DFT results

Ti2CoCu (space group P4/mmm, No. 123) by EAM (force field) -> stiffness matrix element C44 87.71 GPa, isotropic Poisson ratio (VRH) 0.377
Sn2GeSi (space group P-4m2) by PET-MAD-S 1.6 (machine-learned potential) -> stiffness matrix element C44 32.00 GPa, isotropic Poisson ratio (VRH) 0.304, empirically predicted hardness HV 3.681 GPa, polycrystalline longitudinal elastic wave velocity vl 4.168 km/s, S-wave velocity of the polycrystalline material 2.212 km/s, θD^el 241.9 K
YSn2Pb (space group P4/mmm, No. 123) by PET-OMat-S (machine-learned potential) -> stiffness matrix element C44 20.57 GPa, isotropic Poisson ratio (VRH) 0.356
Hf2TiC3 (space group I4/mmm) by PET-MAD-S 1.6 (machine-learned potential) -> stiffness matrix element C44 162.3 GPa, isotropic Poisson ratio (VRH) 0.183, polycrystalline longitudinal elastic wave velocity vl 6.639 km/s, S-wave velocity of the polycrystalline material 4.134 km/s, θD^el 595.5 K
ordered Sn0.5Ge0.5O2 (space group P-421m, No. 113) by r2SCAN -> stiffness matrix element C44 117.4 GPa, isotropic Poisson ratio (VRH) 0.276, polycrystalline longitudinal elastic wave velocity vl 7.580 km/s, S-wave velocity of the polycrystalline material 4.219 km/s, θD^el 635.7 K
ordered TiS0.5Se1.5 (space group P3m1, No. 156) by PBE+D3(BJ) -> stiffness matrix element C44 5.26 GPa, isotropic Poisson ratio (VRH) 0.325
Co3PdPt2 (space group P3m1) by EAM (force field) -> stiffness matrix element C44 60.98 GPa, isotropic Poisson ratio (VRH) 0.358, polycrystalline longitudinal elastic wave velocity vl 4.600 km/s, S-wave velocity of the polycrystalline material 2.163 km/s, θD^el 306.8 K
hexagonal indium(III) nitride by MACE-MPA-0+D3(BJ) (machine-learned potential) -> stiffness matrix element C44 48.44 GPa, isotropic Poisson ratio (VRH) 0.313, empirically predicted hardness HV 7.753 GPa, polycrystalline longitudinal elastic wave velocity vl 5.284 km/s, S-wave velocity of the polycrystalline material 2.755 km/s, θD^el 365.6 K; vs lab value: Knoop hardness 1140 kgf/mm² (wurtzite), Debye temperature 674 K (300 K); InN (P63mc): C44 55 GPa (film, grazing-incidence inelastic x-ray scattering)
WAl2 (space group P6222, No. 180), using the WSi2 cell parameters by SevenNet-0 (machine-learned potential) -> stiffness matrix element C44 15.12 GPa, isotropic Poisson ratio (VRH) 0.434, polycrystalline longitudinal elastic wave velocity vl 5.223 km/s, S-wave velocity of the polycrystalline material 1.780 km/s, θD^el 252.1 K
TaRuCu2 (space group P4/mmm, No. 123) by PET-OMat-S (machine-learned potential) -> stiffness matrix element C44 102.0 GPa, isotropic Poisson ratio (VRH) 0.347, polycrystalline longitudinal elastic wave velocity vl 4.894 km/s, S-wave velocity of the polycrystalline material 2.367 km/s, θD^el 329.5 K
ordered Si0.5Sn0.5 (space group P63mc, No. 186) by GFN1-xTB (tight binding) -> stiffness matrix element C44 18.47 GPa, isotropic Poisson ratio (VRH) 0.346, empirically predicted hardness HV 3.302 GPa, polycrystalline longitudinal elastic wave velocity vl 4.574 km/s, S-wave velocity of the polycrystalline material 2.221 km/s, θD^el 246.2 K
Mg6Se5Te (space group R3, No. 146) by PET-OMAD-S (machine-learned potential) -> stiffness matrix element C44 11.16 GPa
NbZrTiN3 (space group P3m1, No. 156) by PET-OMat-S (machine-learned potential) -> stiffness matrix element C44 168.7 GPa, isotropic Poisson ratio (VRH) 0.297, polycrystalline longitudinal elastic wave velocity vl 7.867 km/s, S-wave velocity of the polycrystalline material 4.224 km/s, θD^el 633.1 K
ordered In0.5Ga0.5Sb (space group P3m1, No. 156) by PBEsol (remark: doubtful) -> stiffness matrix element C44 19.54 GPa, isotropic Poisson ratio (VRH) 0.277, empirically predicted hardness HV 3.631 GPa, polycrystalline longitudinal elastic wave velocity vl 3.721 km/s, S-wave velocity of the polycrystalline material 2.067 km/s, θD^el 216.9 K
Na3H6TaO7 (space group R3, No. 146) by MACE-MPA-0 (machine-learned potential) -> stiffness matrix element C44 20.57 GPa, isotropic Poisson ratio (VRH) 0.262, polycrystalline longitudinal elastic wave velocity vl 4.242 km/s, S-wave velocity of the polycrystalline material 2.409 km/s, θD^el 365.3 K
NbBi (space group I41md, No. 109) by LDA (remark: doubtful) -> stiffness matrix element C44 43.46 GPa, isotropic Poisson ratio (VRH) 0.334